First-principles data

AlLaGe2O7 (space group P2_1/c, no. 14) by r²SCAN → mean Bader charge on lanthanum atoms 2.26 e, mean Bader charge on aluminum atoms 2.59 e, mean Bader charge on germanium atoms 2.49 e, mean Bader charge on oxygen atoms -1.40 e
BiAgP2S6 (space group P-1, no. 2) by HSE06 → theoretical VBM–CBM gap 1.91 eV [experiment: band gap = 1.7 eV (powder, 295 K, diffuse reflectance)]